Compound & Symmetry & Functional & K$_0$ [GPa] & experiment \\
\hline
CsLaCdTe3 & Cmcm & r2SCAN & 17 & - \\
CuAl$_3$PN$_5$ & #20 & r2SCAN & 220 & - \\
Pd6Ge2Bi & Pnma & r²SCAN+rVV10 & 144 & - \\
Ca$_2$TaN$_3$ & #15 & r2SCAN & 84 & - \\
Bi$_2$SF$_4$ & #12 & r²SCAN+rVV10 & 72 & - \\
Hf$_3$Co$_{34}$Ga$_{33}$ & #83 & r2SCAN & 175 & - \\
LaY$_5$NiCuGe$_4$ & #13 & r2SCAN & 73 & - \\
Zn2AuRe2SbO14 & P-31c & r²SCAN+rVV10 & 58 & - \\
ordered InSb$_{0.5}$As$_{0.5}$ & #19 & r²SCAN+rVV10 & 46 & - \\
NiRuSbTe3 & P21 & r2SCAN & 86 & - \\
CuAu I & - & r2SCAN & 158 & CuAu (alloy, Fm-3m): bulk modulus = 163 GPa ((C11+2C12)/3 from measured elastic constants) \\
DyOF & #129 & r2SCAN & 143 & - \\
ScAs$_2$I$_9$ & #1 & r²SCAN+rVV10 & 15 & - \\
Al$_8$VMo$_3$N$_{16}$H$_8$ & #194 & r2SCAN & 81 & - \\
La$_2$Ti$_3$O$_9$ & #197 & r2SCAN & 79 & - \\
Ba2FeO4 & I4/mmm & r2SCAN & 99 & - \\
β-SO$_3$ & - & r2SCAN & 9 & - \\
Mg$_8$MoCd$_8$Sn$_{15}$As$_{31}$Se & #1 & r²SCAN+rVV10 & 56 & - \\
Dy$_4$O$_5$S & #164 & r2SCAN & 145 & - \\
Mg24CrV5O30 & P-1 & r²SCAN+U & 170 & - \\
SrSi$_6$N$_8$ & #44 & r2SCAN & 162 & - \\
NaAl$_3$Ge & #129 & r²SCAN+rVV10 & 56 & - \\
MgZnBe$_3$Se$_3$S$_2$ & #36 & r²SCAN+rVV10 & 76 & - \\
La$_3$Si & #63 & r2SCAN & 36 & - \\
FePd$_4$ & #12 & r2SCAN & 175 & - \\
In3Se & R-3m & r²SCAN+rVV10 & 42 & - \\
Ca$_3$TeO$_6$ & #146 & r2SCAN & 113 & - \\
MoTc$_2$Al & #225 & r2SCAN & 256 & - \\
CaHf2B6 & P6/mmm & r2SCAN & 200 & - \\
Zr7C3S6 & P-31m & r2SCAN & 120 & - \\
Lu$_2$HfS$_5$ & #63 & r2SCAN & 64 & - \\
Cs$_6$W$_2$O$_9$ & #87 & r2SCAN & 21 & - \\